[GGA-PBE] CaBe2AsP (C2/m): formation energy = -0.7 eV/atom
[GGA-PBE] β-GaAlO3, (100) face, 5.9 Å film: calculated electronic band gap = 2.9 eV [measured: GaAlO3 (alloy, R-3c): band gap = 6.45 eV (film, XPS energy-loss onset)]
[rigid-ion Morse (force field)] Sr2TiSnO6 (Fm-3m): volume per atom = 13 Å3/atom
[PBE+D3(BJ)] TaMoS2Se2 (P3m1), neutral Mo vacancy, 24-atom cell: average DOS within approximately ±0.4 eV of the Fermi level = 0.655 states/eV per atom